We ran PBEsol on CaRh₃B₂ (calcium rhodium boride) (P6/mmm) and found that its ω_log is 25.4 meV and its electron–phonon coupling constant times mean square phonon energy is 199 meV².

We ran DD-r2SCANH with spin-orbit coupling on Cd2SiO4 (I-42m) and found that its minimum direct energy gap less the fundamental gap with the dielectric-dependent hybrid DD-r²SCANH is 0.69 eV.

When LiTbMnN₂ (lithium terbium manganese nitride) (P3m1) is calculated with r2SCAN, the mean atomic volume is 12 Å³/atom.

When Li₂PdP (lithium palladium phosphide) (F-43m) is calculated with r2SCAN, the mass per unit volume is 5.00 g/cm^3, the formation energy with respect to competing phases is 55 meV/atom, the atomisation energy per atom is 3.34 eV/atom and the total DOS at the Fermi energy is 0.34 per eV per atom.

We ran anisotropic Eliashberg theory in PBEsol on α2-Ti₃Ga and found that its superconducting transition temperature from anisotropic Eliashberg theory is 0.0 K.

When La₂Cu₂I (lanthanum copper iodide) (P-6m2) is calculated with r2SCAN+rVV10, the mean atomic volume is 27 Å³/atom.

We ran HSE06+D3 on cesium lead iodide dibromide (Imma) and found that its computed electronic band gap is 2.4 eV.

We ran r2SCAN+rVV10 on K₄Zr₃Se₁₄ (potassium zirconium selenide) (C2/c) and found that its total magnetic moment per atom is 0.0 Bohr magnetons per atom.

When CaGaN (P4/nmm) is calculated with HSE06, the computed electronic band gap is 0.0 eV.

We ran HSE06 on β-hafnium nitride bromide and found that its computed direct gap E_g^dir is 3.49 eV.

When Pb5Zn8S8 (P3m1) is calculated with r2SCAN, the solar absorptivity of a planar surface is 50 %, the light transmittance τ_v of a layer of thickness 200 nm under daylight illumination is 0.0 %, the ratio of the second-largest to the largest principal plasma energy is 1, the optical reflectance for 555 nm light is 44 %, the plasmonic figure of merit −ε′/ε″ at 555 nm is 0.10 and the reflectance difference between polarizations at 555 nm is 10 points.

We ran HSE06 with spin-orbit coupling on ZrPoTe2Cl6 (P2) and found that its proportion of conduction band edge spin polarization along one axis, HSE06 hybrid functional is 83 %, its HSE06 spin splitting at the conduction band minimum is 126 meV, its HSE06 band gap including spin-orbit coupling is 1.07 eV, its single-axis spin fraction at the valence band edge in HSE06 is 81 %, its VBM spin splitting (HSE06) is 103 meV and its HSE06 k-linear spin-splitting coefficient at the CBM is 0.81 eV Å.

When LiCa₂SbTe₄ (I4/mmm) is calculated with rev-vdW-DF2, the mass per unit volume is 4.91 g/cm^3, the formation energy with respect to competing phases is 33 meV/atom and the total DOS at the Fermi energy is 0.01 per eV per atom.

We ran r2SCAN on ScReC₂ (scandium rhenium carbide) (P6₃/mmc) and found that its mean atomic volume is 11 Å³/atom.

We ran r2SCAN on LaYPd₂Si₆ (lanthanum yttrium palladium silicide) (P4mm) and found that its E_f is -0.7 eV/atom.

We ran r2SCAN+rVV10 on CrP2 (Pnnm) and found that its mass per unit volume is 4.21 g/cm^3 and its atomisation energy per atom is 4.05 eV/atom.

When LaGaH₆ (lanthanum gallium hydride) (R-3) is calculated with r2SCANh, the total magnetic moment per atom is 0.0 Bohr magnetons per atom.

When ThCoP (thorium cobalt phosphide) (P-6m2) is calculated with r2SCAN, the total magnetic moment per atom is 0.0 Bohr magnetons per atom.

When BaHgS₂ (barium mercury sulfide) (Pmc2₁) is calculated with r2SCAN+rVV10, the mean atomic volume is 28 Å³/atom. In the lab, BaHgS2 (Pmc21) shows a volume of 27.86 Å³/atom (296 K, diffraction).

When Na₂TlTaSe₄ (sodium thallium tantalum selenide) (Fmm2) is calculated with r2SCAN, the mean atomic volume is 28 Å³/atom.

We ran r2SCAN on LaMgCu2 (P63/mmc) and found that its total magnetic moment per atom is 0.0 Bohr magnetons per atom.

We ran r2SCAN+rVV10 on La₃Ir₂C₂Br₂ (Immm) and found that its mass per unit volume is 8.11 g/cm^3, its formation energy with respect to competing phases is 67 meV/atom, its atomisation energy per atom is 6.22 eV/atom and its total DOS at the Fermi energy is 0.35 per eV per atom.

We ran PET-MAD, in a cluster expansion on structures that the potential relaxed and DFT didn't on CaCuGa intermetallic (Imm2) (pair: Cu Ga) and found that its disordering temperature from a cluster expansion fitted to a machine-learning potential is 590 K, its T for full site disorder (MLIP-based CE) is 640 K, its fraction of antisite defects at 1000 K (ML potential cluster expansion) is 50 % and its energy of ordering from the cluster expansion of a machine-learned force field is 28 meV/atom.

We ran r2SCAN on SrCaPb intermetallic (Pnma) and found that its total magnetic moment per atom is 0.0 Bohr magnetons per atom.